Calculations on Hf2CN4 in P-3m1, no. 164 (+1% (0001) biaxial strain) with DFT-HSE06 yield a theoretical band gap of 3.5 eV. With DFT-HSE06, we obtain for AuAgS4 in P2/c, no. 13 a theoretical band gap of 1.2 eV. Calculations on Sr2SBr2 in R-3m, no. 166 with DFT-HSE06 yield a theoretical band gap of 4.6 eV. With DFT-HSE06, we obtain for Zr3VC2P2 in P-3m1, no. 164 a theoretical band gap of 0.0 eV. With HSEsol, we obtain for LiMnI4 in P2/m, no. 10 a theoretical band gap of 0.0 eV. Calculations on KTlCl4 in I41/a, no. 88 (+3% (100) biaxial strain) with DFT-HSE06 yield a theoretical band gap of 3.8 eV. With DFT-PBEsol, we obtain for SrAg2Hg6 in Immm, no. 71 (keeping the SrMg2Hg6 lattice) a theoretical band gap of 0.0 eV. When La2NiO4 (Cmce) at ambient pressure is measured, the optical gap is 4.0 eV (for charge-transfer excitations, at an unstated temperature). With DFT-PBEsol, we obtain for La2NiO4 in Cmce (at 2.5 GPa) a theoretical band gap of 0.0 eV. Experiment gives unstrained MoGe2 (phase not stated) a band gap of 0 eV (metallic, no gap). Calculations on MoGe2 in P6222, no. 180 (-1.5% (0001) biaxial strain) with r2SCAN0 yield a theoretical band gap of 1.2 eV. With DFT-PBEsol, we obtain for Ti2GaC MAX phase in P63/mmc (+2.4% uniaxial strain along [0001], other dimensions held) a theoretical band gap of 0.0 eV. With DFT-HSE06, we obtain for Ge4SnSe2Te3 in R3m a theoretical band gap of 0.4 eV. With DFT-PBEsol, we obtain for SnNi5 in P-62m, no. 189 a theoretical band gap of 0.0 eV. Calculations on ordered WS0.5Se1.5 in Pmm2, no. 25 with HSEsol yield a theoretical band gap of 1.3 eV. Calculations on BBr3 in P63/m (at 8 GPa) with rev-vdW-DF2 yield a theoretical band gap of 2.8 eV. Calculations on Ge3SeTe2 in Pmmn, no. 59 (+2.4% axial strain along [100] at fixed cross-section) with DFT-HSE06 yield a theoretical band gap of 0.6 eV. Calculations on Ta2Nb7 in C2/m (at 8 GPa) with DFT-HSE06 yield a theoretical band gap of 0.0 eV. Calculations on WPt5 in P4/mmm, no. 123 (keeping the CrPt5 lattice) with DFT-r2SCAN yield a theoretical band gap of 0.0 eV. Calculations on Cs4CdSc2Cl12 in R-3m (+1.12% shear strain between [11-20] and [1-100]) with DFT-r2SCAN yield a theoretical band gap of 4.2 eV. In experiments on unstrained FeSi (P213), the band gap is 0.06 eV (electrical transport). Calculations on CsCl-type FeSi (-1.5% uniaxial deformation along [001]) with DFT-HSE06 yield a theoretical band gap of 0.0 eV. Calculations on MgZnSSe in Pm, no. 6 (+0.8% (001) biaxial strain) with N12 yield a theoretical band gap of 2.2 eV. With CAM-B3LYP, we obtain for AgCuHgHfS4 in I-4, no. 82 a theoretical band gap of 4.3 eV. With DFT-PBEsol, we obtain for NiAgCu6 in P2/m, no. 10 (at a pressure of 2.5 GPa) a theoretical band gap of 0.0 eV. Calculations on Cs4TlBi3 in Pmm2, no. 25 with DFT-HSE06 yield a theoretical band gap of 0.0 eV. Calculations on ZrCoGe in Pnma, no. 62 (+1% biaxial strain parallel to (001), zero out-of-plane strain) with r2SCAN+SOC yield a theoretical band gap of 0.0 eV. Calculations on La3CuZrS7 in P63 with vdW-DF-C09 yield a theoretical band gap of 1.9 eV. With DFT-PBEsol, we obtain for Hf3C2Sb in P63/mmc, no. 194 a theoretical band gap of 0.0 eV. With r2SCAN+D3(BJ)-ATM, we obtain for Hf2ReS3Se3 in Cm (-0.5% biaxial strain in the (001) plane) a theoretical band gap of 0.0 eV. Calculations on CdFeC2O6 in R-3, no. 148 with DFT-PBEsol yield a theoretical band gap of 0.0 eV. Calculations on SiF4 in C2/c, no. 15 (keeping the GeF4 lattice) with evGW0@PBEsol yield a theoretical band gap of 13.6 eV. When unstrained CuFeS2 (chalcopyrite, I-42d) is measured, the band gap is 0.53 eV. With optB88-vdW, we obtain for CuFeS2 in I-4, no. 82 (+4.5% axial strain along [001] at fixed cross-section) a theoretical band gap of 0.0 eV. Calculations on a sheet of ordered SnSe0.75Te0.25 with DFT-HSE06 yield a theoretical band gap of 1.4 eV. With DFT (LDA), we obtain for Ag3Cu5 in P2/m, no. 10 (+1.5% (001) biaxial strain) a theoretical band gap of 0.0 eV.